First-principles data

Compound  Space group  Case  experimental value  Theory  Remark  Result
GaPO4  No. 82  -  -  PBE+D3(BJ)  -  bulk modulus B0 27 GPa
Tl2SrGeI6  No. 123  at 1.5 GPa  -  PET-OMat-S (machine-learned potential)  -  average volume per atom 43.9 A^3/atom
2H-WSe2  P63/mmc  +2.4% biaxial strain in the (0001) plane  unstrained WSe2 (2H, P63/mmc): band gap = 1.2 eV  GW (G0W0@PBE)  doubtful  calculated Eg 1.43 eV
Mo2Ga  No. 194  -  -  PET-MAD-S 1.6 (machine-learned potential)  -  elastic constant C44 7.74 GPa; Poisson's ratio (Voigt–Reuss–Hill average) 0.426
In3Al2P2As3  No. 160  -  -  rSCAN  -  electron band mass 0.09 m_e
W2MoN3  No. 187  -1% uniaxial strain along [1-100]  -  LAK  -  calculated Eg 0.00 eV
HfFeP  Pnma  -  -  DFT-PBE  -  magnetic moment 0.00 μB/atom
GeBi4Te7  No. 164  -1.5% biaxial strain in the (0001) plane  -  GFN1-xTB (tight binding)  -  energy relative to the unstrained structure 2.049 meV atom⁻¹; average in-plane stress (σxx + σyy)/2 (tensile > 0) -0.775 GPa
LiSbS2  R-3m  -  -  PET-MAD-S 1.6 (machine-learned potential)  without LO-TO splitting  ω_max(Γ) 280 cm⁻¹
Mg3B2Se6  Pnnm  -  -  HSE06@PBE  -  calculated Eg (direct) 2.369 eV
Sc2NiFeO6  R3  -  -  DFT-PBE  -  density of electronic states g(E) within roughly 0.2 eV on either side of the Fermi level 0.408 states/eV per atom; spin polarisation in the vicinity of the Fermi level 98.85 %; max. atomic spin moment ms 2.978 μ_B
InScN2  P3m1  -  -  DFT (LDA)  -  ΔHf -1.06 eV atom⁻¹
WMoN2  No. 164  +3.6% biaxial strain in the (0001) plane  -  DFT-PBEsol  -  density of electronic states g(E) within roughly 0.2 eV on either side of the Fermi level 0.450 states/eV per atom; mean magnitude of the group velocity on the Fermi surface 6.958 10⁵ m/s; energy relative to the unstrained structure 50.56 meV atom⁻¹; average in-plane stress (σxx + σyy)/2 (tensile > 0) 22.05 GPa
Li2TaNbO6  No. 5  +1% biaxial strain in the (100) plane  -  PBE0@PBE  -  calculated Eg (direct) 6.622 eV
W2MoO9  No. 65  +0.75% biaxial strain in the (001) plane  -  HSE06@PBE  -  calculated Eg (direct) 2.497 eV
Mo2Sn2S5Se3  No. 8  -  -  rev-vdW-DF2  -  crystal density 5.098 g/cc; mean nearest-neighbour distance 2.474 Å; a 24.02 Å; cell parameter along the b axis 3.482 Å; lattice parameter c 6.666 Å; conventional unit-cell parameter β 105.0 °
NdVO3  No. 221  at 4.5 GPa  -  r²SCAN+rVV10  -  calculated Eg 0.00 eV
Hf3ZrO8  No. 65  -  -  CHGNet 0.3.0 (machine-learned potential)  -  average volume per atom 11.0 A^3/atom
Zr3PtS8  No. 166  -3% biaxial strain in the (11-20) plane  -  DFT-PBE  -  a 7.277 Å; lattice parameter c 16.71 Å; crystal density 4.606 g/cc; mean nearest-neighbour distance 2.488 Å; minimum distance from Zr to its nearest neighbors 2.541 Å; distance from zirconium to the furthest atom in its first coordination sphere 2.584 Å
trigonal Te  No. 154  -  volume = 34.00 Å³/atom (diffraction)  DFT (LDA)  -  average volume per atom 32.1 A^3/atom
RbLuS2  No. 166  on the lattice of CsLuS2  -  DFT (r2SCAN)  -  electron band mass 0.54 m_e
WO3  No. 221  +1.6% uniaxial strain along [001]  unstrained WO3 (P21/c): volume = 13.22 Å³/atom (diffraction)  SevenNet-l3i5 (machine-learned potential)  -  average volume per atom 14.6 A^3/atom
RuCoNiSi6  No. 156  at 3 GPa  -  DFT-PBEsol  -  a 3.808 Å; lattice parameter c 9.495 Å; crystal density 5.394 g/cc; mean nearest-neighbour distance 2.307 Å; minimum distance from Ni to its nearest neighbors 2.322 Å; distance from nickel to the furthest atom in its first coordination sphere 2.343 Å
PdSe  No. 84  -  a = 6.72, c = 6.9 Å (tetragonal), density = 7.8 g/cm³  DFT-PBEsol  -  a 6.713 Å; lattice parameter c 6.912 Å; crystal density 7.905 g/cc; mean nearest-neighbour distance 2.432 Å; shortest interatomic distance involving Pd 2.427 Å
murashkoite (FeP)  -  -3% biaxial strain in the (010) plane, other dimensions held  -  DFT-PBEsol  -  calculated Eg 0.00 eV
Ni2TeO6  No. 136  -  -  MACE-MPA-0 (machine-learned potential)  -  elastic constant C44 64.26 GPa; Poisson's ratio (Voigt–Reuss–Hill average) 0.281; longitudinal wave velocity of the polycrystalline aggregate 6.060 km/s; polycrystalline transverse sound velocity 3.344 km/s; Debye characteristic temperature from elastic data 501.9 K
WTeMo2O12  No. 75  -2.25% biaxial strain in the (100) plane, other dimensions held  -  PET-OMat-S (machine-learned potential)  -  energy relative to the unstrained structure 13.60 meV atom⁻¹; average in-plane stress (σxx + σyy)/2 (tensile > 0) -7.575 GPa
Sr2PbMoO6  No. 225  -  -  DFT-PBEsol  -  electron band mass 1.54 m_e
GaSc3O6  No. 146  -1% biaxial strain in the (0001) plane  -  r²SCAN+rVV10  -  calculated Eg (direct) 5.015 eV
Bi2RuFeO6  No. 146  +1% biaxial strain in the (0001) plane  -  DFT-PBEsol  -  strain along the (0001) plane normal -1.736 %
Nb4S3Se5  No. 156  -1.5% biaxial strain in the (0001) plane  -  PBE+D3(BJ)  -  energy relative to the unstrained structure 6.210 meV atom⁻¹; average in-plane stress (σxx + σyy)/2 (tensile > 0) -3.307 GPa
In2GaAl3S9  -  ultrathin sheet  -  PW91  -  calculated Eg (direct) 1.846 eV